Calculated properties

Calculations on tetragonal NaAlS₂ (P4₃2₁2) with DFT-r2SCAN yield a net magnetic moment of 0.00 μB per atom.
With r2SCAN+U, we obtain for Na2LiCrF6 (P21/c) a density of 3.33 g/cm³.
With DFT-PBE, we obtain for tetragonal Ni₅Ge₂B (I4/mcm) a volume of 11.2 Å³ per atom.
With DFT-HSE06, we obtain for monoclinic barium disulfate (Cc) a volume of 14.4 Å³ per atom.
With DFT-r2SCAN, we obtain for tetragonal Hf₅Ga₄Pb (P4/m) a shear modulus of 69 GPa and a Young's modulus of 174 GPa.
With DFT-r2SCAN, we obtain for monoclinic CaSi₂CN₂ (Cc) a bulk modulus of 193 GPa.
With DFT-PBE, we obtain for tetragonal LaAuO (P4/nmm) a density of 9.28 g/cm³, an energy above competing phases of -18 meV/atom and a cohesive energy of 5.69 eV/atom.
Calculations on hexagonal Gd₂Pb (P6₃/mmc) with DFT-r2SCAN yield a density of 9.88 g/cm³, an energy above competing phases of -16 meV/atom, a cohesive energy of 4.26 eV/atom and a states at Fermi level of 0.21 per eV per atom.
Calculations on monoclinic yttrium oxide hydroxide (P2₁/m) with DFT-r2SCAN yield a density of 4.58 g/cm³, an energy above competing phases of -24 meV/atom and a cohesive energy of 5.89 eV/atom.
Calculations on rhombohedral YThAsTe₂ (R3m) with r2SCAN+rVV10 yield a density of 6.53 g/cm³, an energy above competing phases of 117 meV/atom and a cohesive energy of 5.24 eV/atom.
With r2SCAN+rVV10, we obtain for monoclinic Mn₂CrF₆ (P2₁/c) a net magnetic moment of 0.00 μB per atom.
Calculations on trigonal cesium scandium double molybdate (P-3m1) with DFT-HSE06 yield a net magnetic moment of 0.00 μB per atom.
Calculations on ZnVF4 (Cmmm) with r2SCAN+U yield a volume of 12.0 Å³ per atom.
Calculations on tetragonal UOI (P4/nmm) (compare: mixture) with DFT-PBE yield a volume in PBE of 27.42 Å³ per atom, a formation energy in PBE of -1.981 eV per atom and a largest moment on an atom in PBE of 2.19 μB.
With r2SCAN+rVV10, we obtain for orthorhombic RbTl₄Cl₅ (Cmcm) a formation energy of -1.41 eV per atom.
With r2SCAN+U+rVV10, we obtain for trigonal MnTcBr₆ (P312) a volume of 28.6 Å³ per atom.
With DFT-HSE06, we obtain for CsCu2I3 (Cmcm) a calculated least direct gap of 3.60 eV.
With r2SCAN+U+rVV10, we obtain for trigonal RbVWBr₆ (P3) a formation energy of -1.12 eV per atom.
Calculations on trigonal strontium dichloride (P-3m1) with DFT-HSE06 yield a calculated least direct gap of 6.47 eV. When SrCl2 (Fm-3m) is measured, the band gap is 7.5 eV (Cl K and L2).
Calculations on tetragonal NaAgF₄ (I4/mcm) with DFT-PBE yield a formation energy of -1.71 eV per atom.
Calculations on monoclinic LaYSnI₂ (P2/m) with DFT-r2SCAN yield a formation energy of -1.37 eV per atom.
With DFT-r2SCAN, we obtain for monoclinic potassium dititanate (C2/m) a shear modulus of 33 GPa and a Young's modulus of 86 GPa.
Calculations on orthorhombic Li₄BN₂(N₃) (Cmmm) with r2SCAN+rVV10 yield a net magnetic moment of 0.00 μB per atom.
Calculations on Ba2Fe3NiAs4 (P-1) with DFT-r2SCAN yield a net magnetic moment of 0.00 μB per atom.